CdO in P42/mnm | PBE+D4 (remark: without LO-TO splitting) | top zone-centre optical mode 477 cm-1 [experiment: CdO (rocksalt, Fm-3m): highest zone-centre phonon = 262 cm⁻¹ (infrared measurements)]
Cd2SSe in P3m1, No. 156, -1.2% biaxial strain parallel to (0001) | PBE0 | computed Eg 2.08 eV